DFT results

formula	symmetry	case	method	remark	result	experimental value
Ag8Cu8Zn8Sn7OsSe32	I-4	-	HSEsol	-	atomic volume 23.8 A^3/atom	-
SrTi(AsO<sub>4</sub>)<sub>2</sub>	#12	-	hybrid DFT (HSE06)	-	computed smallest valence-to-conduction band separation at the same k-point 4.23 eV; computed E<sub>gap</sub> with SO coupling 4.22 eV; crystallographic density D<sub>x</sub> 4.07 g/cm^3; E<sub>hull</sub> (compound itself excluded from the hull) 10 meV/atom	-
Al<sub>31</sub>Ge<sub>16</sub>BiTe<sub>16</sub>	#3	-	HSEsol	-	computed band gap E<sub>g</sub> 1.00 eV	-
BaCaGdBiO<sub>6</sub>	#2	(-112) surface plane	DFT (r2SCAN)	-	ionisation energy 5.64 eV	-
NaGe<sub>2</sub>N<sub>3</sub>	#36	-	DFT (r2SCAN)	-	shallow-donor binding energy in the hydrogenic effective-mass approximation 52.6 meV; a<sub>B</sub>* of a hydrogen-like donor 15.0 Å; static permittivity ε<sub>s</sub> in the screened Coulomb potential of a point charge 9.1	-
Al2 Au2 Nd1	P4/nmm	-	DFT (r2SCAN)	-	crystallographic density D<sub>x</sub> 9.75 g/cm^3; E<sub>hull</sub> (compound itself excluded from the hull) -58 meV/atom; total DOS at the Fermi energy 0.46 per eV per atom	-
huntite-type TbGa<sub>3</sub>(BO<sub>3</sub>)<sub>4</sub>	-	-	hybrid DFT (HSE06)	4f levels left out	computed smallest valence-to-conduction band separation at the same k-point 7.02 eV	-
NaCl-type SrS	-	-	the study of doping limits (r²SCAN, against HSE06's band edges)	-	depth of the n-type pinning level below the bottom of the conduction band -1.39 eV; p-type doping limit above the VBM -0.37 eV; larger of the n-type and p-type doping limits -0.37 eV	-
Nd4 Pb1 Te3	Cmmm	-	RPBE	-	DFT-RPBE adsorption energy E<sub>ads</sub> of N 0.27 eV	-
Sr<sub>3</sub>Ga<sub>2</sub>O<sub>6</sub>	#14	-	HSEsol	-	computed smallest valence-to-conduction band separation at the same k-point 4.56 eV; crystallographic density D<sub>x</sub> 4.50 g/cm^3; E<sub>hull</sub> (compound itself excluded from the hull) 49 meV/atom	-
c-HfO<sub>2</sub>	-	(111) surface plane	DFT (r2SCAN)	-	ionisation energy 7.15 eV	-
Cu<sub>2</sub>MnTe<sub>3</sub>	#11	-	DFT (r2SCAN)	-	crystallographic density D<sub>x</sub> 6.35 g/cm^3; E<sub>hull</sub> (compound itself excluded from the hull) 18 meV/atom; E<sub>coh</sub> per atom 3.22 eV atom⁻¹; total DOS at the Fermi energy 0.39 per eV per atom	-
L10 FePt	P4/mmm	(101) surface	DFT (r2SCAN)	-	specific surface energy 1.85 J/m^2	-
CaBi<sub>2</sub>O<sub>4</sub>	#15	-	hybrid DFT (HSE06)	-	E<sub>form</sub> -1.70 eV atom⁻¹	-
AcAg	Pm-3m	-	the RPA on formation and cohesion (on r²SCAN's orbitals)	-	formation energy from exact exchange plus RPA correlation (EXX+RPA) -0.19 eV atom⁻¹; atomisation energy per atom within the random phase approximation (RPA) 3.50 eV atom⁻¹	-
Y<sub>2</sub>S<sub>3</sub>	#70	-	DFT (r2SCAN)	-	incompressibility 53 GPa	-
SrPtSi	P213	(201) surface	DFT (r2SCAN)	-	specific surface energy 1.16 J/m^2	-
Sr<sub>2</sub>HgS<sub>3</sub>	#43	(100) surface plane	DFT (r2SCAN)	-	ionisation energy 4.76 eV	-
Mn2CrO4	C2/c	-	hybrid DFT (HSE06)	-	computed smallest valence-to-conduction band separation at the same k-point 2.87 eV; crystallographic density D<sub>x</sub> 4.93 g/cm^3; E<sub>hull</sub> (compound itself excluded from the hull) 10 meV/atom	-
CuNbO<sub>3</sub>	#12	-	DFT (r2SCAN)	-	surface oxygen vacancy formation energy 5.01 eV	-
o-Zr<sub>3</sub>N<sub>4</sub>	-	-	DFT (r2SCAN)	-	magnetization M 0.00 μB per atom	-
Mo<sub>2</sub>IrB<sub>2</sub>	#58	-	revTPSS	-	atomic volume 11.1 A^3/atom	volume 11.20 Å³/atom (diffraction)
CuPt-ordered GaAlAs2	R3m	-	DFT (r2SCAN)	-	magnetization M 0.00 μB per atom	-
MgSnO<sub>3</sub>	#161	-	QSGW	-	lowest direct quasiparticle bandgap at the QSGW level 6.27 eV	-
La<sub>3</sub>Ru	#62	(001) surface plane	DFT (r2SCAN)	-	workfunction 2.98 eV	-
Zr2NbC3	P-3m1	-	DFT (r2SCAN)	-	E<sub>form</sub> -0.90 eV atom⁻¹	-
La<sub>3</sub>Al<sub>5</sub>O<sub>12</sub> garnet	-	native O interstitial	r²SCAN, against HSE06's band edges	-	position of the defect's donor level below E<sub>CBM</sub> 4.47 eV; acceptor ionization energy 2.77 eV; depth of the defect's deepest level from the nearer band edge 2.44 eV	-
ScInTe3	R3m	(10-17) surface	DFT (r2SCAN)	-	specific surface energy 0.38 J/m^2	-
CuInTe<sub>2</sub>	#122	without spin polarization	HSE06+D3	-	computed smallest valence-to-conduction band separation at the same k-point 1.21 eV; crystallographic density D<sub>x</sub> 6.21 g/cm^3	CuInTe2 (I-42d): band gap 0.95 eV; CuInTe2 (chalcopyrite, I-42d): density 6.1 g/cm³
Y6AgS4	Cmcm	-	hybrid DFT (HSE06)	-	computed band gap E<sub>g</sub> 0.00 eV	-
chalcopyrite CdGeP2	I-42d	-	hybrid DFT (HSE06)	-	computed band gap E<sub>g</sub> 1.75 eV	band gap 1.72 eV (chalcopyrite, 300 K, direct, undoped)
Zr<sub>3</sub>GeSi	#65	(130) surface plane	DFT (r2SCAN)	-	workfunction 3.21 eV	-